Calculated properties

crystal & space group & case & theory & remark & result & experimental value \\
\hline
RuSi$_2$ & Fm-3m, No. 225 & - & r2SCAN meta-GGA & - & density of states at the Fermi level 0.807 states/eV per atom & - \\
ScCdInO$_4$ & R3m, No. 160 & at 7.5 GPa & GGA-PBEsol & - & lowest Γ-point phonon frequency excluding acoustic modes (imaginary reported as negative) 48.93 1/cm; average high-frequency dielectric constant 4.873; static refractive index n(0) averaged over directions 2.207 & - \\
ordered Sn$_{0.5}$Ge$_{0.5}$Se & R-3m, No. 166 & - & GGA-PBEsol & doubtful: it includes the strain energy of another functional's geometry & formation energy per atom -0.3 eV/atom & - \\
Ba3HfSn2O9 & P4/mmm & - & GGA-PBE & - & volume 15 Å3/atom & - \\
ordered W$_{0.5}$Mo$_{0.5}$N & Pmc2$_1$, No. 26 & +1.5% biaxial strain in the (100) plane & GGA-PBEsol & - & volume 10 Å3/atom & - \\
ZnS & P3m1, No. 156 & +2.4% uniaxial strain along [1-100], other dimensions held & PET-OMat-S (machine-learned potential) & - & ΔE vs. the undeformed cell 4.333 meV atom⁻¹; uniaxial tensile stress (negative in compression) 2.795 GPa & - \\
Ta$_2$NbVO$_{10}$ & Pm, No. 6 & -1.5% uniaxial strain along [001] & GGA-PBE & - & ΔE vs. the undeformed cell 1.986 meV atom⁻¹; uniaxial tensile stress (negative in compression) -2.991 GPa & - \\
InB3N3P & Pmm2 & - & vdW-DF-cx & doubtful: the gap is so narrow that the bands may be inverted & CBM effective mass 0.53 m₀ & - \\
Mg2CdZnO4 & P3m1 & +2.4% biaxial strain in the (11-20) plane & HSE06@PBE & - & calculated bandgap 2.0 eV & - \\
Ga$_4$Al$_3$P$_7$ & R3m, No. 160 & +2% biaxial strain in the (0001) plane & GGA-PBE & - & calculated bandgap 1.3 eV & - \\
TiSnS$_4$ & P2/m, No. 10 & - & PBE+D3(BJ) & - & lowest Γ-point phonon frequency excluding acoustic modes (imaginary reported as negative) -84.79 1/cm & - \\
ordered Hf$_{0.75}$Zr$_{0.25}$Se$_2$ & - & two-dimensional crystal, +1.5% uniaxial strain along a shortest lattice vector & r2SCAN meta-GGA & - & CBM depth below vacuum 5.0 eV & - \\
Gd$_3$AlGe & Pm-3m, No. 221 & - & PET-OMat-S (machine-learned potential) & - & volume 32 Å3/atom & - \\
Ge$_3$C & P-4m2, No. 115 & - & PET-OMAD-S (machine-learned potential) & without LO-TO splitting & maximum zone-center phonon frequency (no LO-TO splitting) 566 1/cm & - \\
NbMoS4 & P-6m2 & +0.75% uniaxial strain along [11-20] & rev-vdW-DF2 & - & volume 19 Å3/atom & - \\
MgAg$_2$SiS$_4$ & I-42m, No. 121 & - & MACE-MPA-0 (machine-learned potential) & - & volume 22 Å3/atom & - \\
CrNO$_4$ & Cmcm, No. 63 & - & r2SCAN meta-GGA & - & electronic DOS in a window of about ±0.4 eV centered on the Fermi energy 0.297 states/eV per atom; spin polarisation of the electronic states near the Fermi level 91.84 %; maximum site-projected spin moment 1.549 μ_B & - \\
HfSiO$_4$ & P312, No. 149 & - & GGA-PBE & - & calculated direct band gap 4.784 eV & - \\
PbRuO$_3$S & Amm2, No. 38 & - & GGA-PBEsol & - & volume 15 Å3/atom & - \\
ordered W$_{0.75}$Mo$_{0.25}$Se$_2$ & Imm2, No. 44 & -1% biaxial strain in the (001) plane & GFN1-xTB (tight binding) & - & calculated direct band gap 1.463 eV & - \\
zincblende AlP & F-43m, No. 216 & - & PBE+D3(BJ) & - & hole effective mass (harmonic mean over directions) 0.352 m₀ & - \\
C & Fd-3m & +0.5% biaxial strain in the (111) plane & AIREBO (force field) & - & volume 6 Å3/atom & unstrained C (Fd-3m): volume 5.67 Å³/atom (diffraction) \\
Fe$_5$Ni & P-6m2, No. 187 & - & DFT-LDA & - & electronic DOS in a window of about ±0.2 eV centered on the Fermi energy 1.418 states/eV per atom; maximum site-projected spin moment 0.000 μ_B & - \\
In$_6$P$_5$Sb & Cm, No. 8 & - & GGA-PBEsol & - & volume 27 Å3/atom & - \\
Zr$_2$CSi & Pmmn, No. 59 & - & DFT-LDA & - & electronic DOS in a window of about ±0.2 eV centered on the Fermi energy 0.277 states/eV per atom & - \\
InBAl$_4$N$_6$ & Cm, No. 8 & - & GGA-PBE & - & CBM effective mass 0.34 m₀ & - \\
As$_4$SSe$_3$I$_4$ & Pm, No. 6 & - & PBE+D3(BJ) & - & crystallographic density D$_x$ 5.387 g/cm3; average nearest-neighbour interatomic distance 2.600 Å; cell parameter a 8.450 Å; lattice parameter b 3.888 Å; cell length c 10.10 Å; conventional-cell β 90.28 deg & - \\
SrCrIn4 & Cmcm & - & GGA-PBE & - & cell parameter a 4.735 Å; lattice parameter b 17.78 Å; cell length c 7.526 Å & - \\
ReAg$_2$Cl$_6$ & R-3, No. 148 & - & rSCAN & not the ground state; doubtful: it includes the strain energy of another functional's geometry & formation energy per atom -0.8 eV/atom & - \\
VO$_2$ & Fm-3m, No. 225 & - & AM05 & - & electronic DOS in a window of about ±0.4 eV centered on the Fermi energy 0.637 states/eV per atom; spin polarisation of the electronic states near the Fermi level 99.75 %; maximum site-projected spin moment 0.934 μ_B & - \\
Sc$_5$AlN$_6$ & C2/m, No. 12 & - & GGA-PBEsol & - & modulus of rigidity (Hill average) 162.4 GPa; Hill Young's modulus E$_H$ 389.9 GPa & - \\
Ba$_2$TiSnO$_6$ & Fm-3m, No. 225 & - & DFT-LDA & - & calculated direct band gap 2.942 eV & - \\